Computed values

BaO5Sm2Zn [Pnma, no. 62] | DFT (LDA) (remark: of the electrons alone, at long wavelengths) | RI: 2.18 | birefringence magnitude: 0.0323
CuN3 [I41/a] | revPBE (remark: of the electrons alone, at long wavelengths) | RI: 1.55 | birefringence magnitude: 0.786
columbite MnNb2O6 | HSE06+D3 (remark: D3 may have made this false; of the electrons alone, at long wavelengths) | RI: 2.20 | birefringence magnitude: 0.101
NdScO3 [Pnma] | hybrid DFT (HSE06) (remark: of the electrons alone, at long wavelengths) | RI: 2.06 | birefringence magnitude: 0.0489; vs measured: NdScO3 (Pnma): refractive index = 2.15 (film, ellipsometry at 400 nm)
wurtzite SZn | r2SCAN0 (remark: of the electrons alone, at long wavelengths) | RI: 2.21 | birefringence magnitude: 0.0208; vs measured: SZn (phase not stated): refractive index = 2.37 (single value); SZn (wurtzite, P63mc): size of the birefringence = 0.004 (single crystal, at 1400 nm)
3C-CSi [F-43m, no. 216], based on the r2SCAN crystal structure | hybrid DFT (HSE06) (remark: on the structure from r²SCAN, of the electrons alone, at long wavelengths) | RI: 2.53 | birefringence magnitude: 0.000; vs measured: refractive index = 2.7 (3C, at 500 nm); CSi (α (4H or 6H)): size of the birefringence = 0.043 (single crystal, at 589 nm)
InSb | HSE06+D3 (remark: of the electrons alone, at long wavelengths) | RI: 3.62 | birefringence magnitude: 0.000; vs measured: refractive index = 3.99 (single crystal, at 4300 nm)
cubic F2Sr, based on the r2SCAN crystal structure | hybrid DFT (HSE06) (remark: on the structure from r²SCAN, of the electrons alone, at long wavelengths) | RI: 1.45 | birefringence magnitude: 0.000; vs measured: refractive index = 1.438 (at 538 nm)
AlAs, based on the r2SCAN crystal structure | hybrid DFT (HSE06) (remark: on the structure from r²SCAN, of the electrons alone, at long wavelengths) | RI: 2.86 | birefringence magnitude: 0.000; vs measured: refractive index = 3.18 (near the band-gap wavelength)
BrNaO3 [P2_13, no. 198] | HSEsol (remark: of the electrons alone, at long wavelengths) | RI: 1.61 | birefringence magnitude: 0.000; vs measured: refractive index = 1.617 (single crystal, at 589 nm, 298 K)
GeLi2O3 [Cmc2_1, no. 36] | DFT (PBEsol) (remark: of the electrons alone, at long wavelengths) | RI: 1.75 | birefringence magnitude: 0.0461; vs measured: refractive index = 1.73 (orthorhombic, at 589 nm)
CsCl-type CsBr [Pm-3m] | BLYP (remark: of the electrons alone, at long wavelengths) | RI: 1.66 | birefringence magnitude: 0.000; vs measured: refractive index = 1.6984 (cubic, at 589 nm, 298 K)
SmAlO3 [Pnma] | HSE06+D3 (remark: of the electrons alone, at long wavelengths) | RI: 1.99 | birefringence magnitude: 0.0344
1T-S2Zr | r2SCAN+rVV10 (remark: of the electrons alone, at long wavelengths) | RI: 2.84 | birefringence magnitude: 0.822; vs measured: refractive index = 3.14 (at 589 nm, middle principal value)
perovskite CoF3K, lattice parameters and atomic positions from r2SCAN+D3 | PBEsol+U (remark: on the structure from r²SCAN+D3, of the electrons alone, at long wavelengths) | RI: 1.60 | birefringence magnitude: 0.000; vs measured: refractive index = 1.475 (at 589 nm)
tetragonal BaO2 | PBE+D3 (remark: of the electrons alone, at long wavelengths) | RI: 1.89 | birefringence magnitude: 0.0627; vs measured: refractive index = 1.775 (at 589 nm, middle principal value)
beta-Ga2O3 | r2SCAN0 (remark: of the electrons alone, at long wavelengths) | RI: 1.85 | birefringence magnitude: 0.0353; vs measured: refractive index = 1.93
inverse spinel CoGa2O4 [Imma, no. 74], at the r2SCAN+rVV10 geometry | hybrid DFT (HSE06) (remark: on the structure from r²SCAN+rVV10, of the electrons alone, at long wavelengths) | RI: 1.97 | birefringence magnitude: 0.0225; vs measured: CoGa2O4 (spinel, Fd-3m): refractive index = 1.98 (single crystal, at 800 nm, ellipsometry)
AlO3Pr [R-3c, no. 167] | r2SCAN0 (remark: of the electrons alone, at long wavelengths) | RI: 1.98 | birefringence magnitude: 0.0181
spinel Fe2MnO4, lattice parameters and atomic positions from r2SCAN+U | r2SCAN+U with independent particles and HSE06's gap (remark: at long wavelengths) | RI: 2.31 | birefringence magnitude: 0.000; vs measured: refractive index = 2.3 (jacobsite, at 589 nm)
AsGa, at the r2SCAN+rVV10 geometry | DFT (r2SCAN) (remark: of the electrons alone, at long wavelengths) | RI: 3.38 | birefringence magnitude: 0.000; vs measured: refractive index = 3.6 (zincblende, single crystal, n0)
scheelite-type MoO4Sr [I4_1/a, no. 88] | PBE+D3 (remark: of the electrons alone, at long wavelengths) | RI: 1.91 | birefringence magnitude: 0.00367; vs measured: refractive index = 1.94 (scheelite, single crystal)
perovskite FeO3Y | B3LYP (remark: of the electrons alone, at long wavelengths) | RI: 2.30 | birefringence magnitude: 0.0591; vs measured: size of the birefringence = 0.034 (single crystal, n_a - n_b, light along c, wavelengths 1100-1800 nm; later compensator data somewhat smaller, polarization rotation spectrum)
alpha-GeSe [Pnma, no. 62] | RPBE (remark: it relaxed far from the starting structure; of the electrons alone, at long wavelengths) | RI: 2.50 | birefringence magnitude: 1.15; vs measured: refractive index = 4.25 (at 589 nm)
rutile MgF2 [P42/mnm] | DFT (PBE) (remark: of the electrons alone, at long wavelengths) | RI: 1.42 | birefringence magnitude: 0.0136; vs measured: refractive index = 1.38 (approximate), size of the birefringence = 0.012 (single crystal, at 589.3 nm)
rocksalt FRb, based on the r2SCAN crystal structure | r2SCAN with independent particles and HSE06's gap, at long wavelengths | RI: 1.43 | birefringence magnitude: 0.000; vs measured: refractive index = 1.396 (at 589 nm, 298 K)
MgO [Fm-3m] | revPBE+D3 (remark: of the electrons alone, at long wavelengths) | RI: 1.78 | birefringence magnitude: 0.000; vs measured: refractive index = 1.736 (visible spectrum)
rock-salt SrSe [Fm-3m] | PBE+D3 (remark: of the electrons alone, at long wavelengths) | RI: 2.29 | birefringence magnitude: 0.000; vs measured: refractive index = 2.22 (at 589 nm)
bixbyite In2O3 [Ia-3, no. 206] | DFT (r2SCAN) (remark: of the electrons alone, at long wavelengths) | RI: 2.08 | birefringence magnitude: 0.000; vs measured: refractive index = 2.043 (single crystal, at 800 nm)
rutile-type F2Mn, lattice parameters and atomic positions from r2SCAN+U | r2SCAN+U with independent particles and G0W0's gap, at long wavelengths | RI: 1.47 | birefringence magnitude: 0.0197; vs measured: refractive index = 1.476 (rutile, single crystal), size of the birefringence = 0.029 (at 632 nm)
α-TeO2 [P41212], on the r2SCAN structure | r2SCAN with independent particles and HSE06's gap, at long wavelengths | RI: 2.21 | birefringence magnitude: 0.115; vs measured: refractive index = 2.26 (at 633 nm), size of the birefringence = 0.16 (paratellurite, single crystal, at 589 nm)
rhombohedral IKO3 | r2SCAN+D3 (remark: of the electrons alone, at long wavelengths) | RI: 1.89 | birefringence magnitude: 0.147; vs measured: IKO3 (monoclinic): refractive index = 1.828 (single crystal, at 589 nm, middle principal value)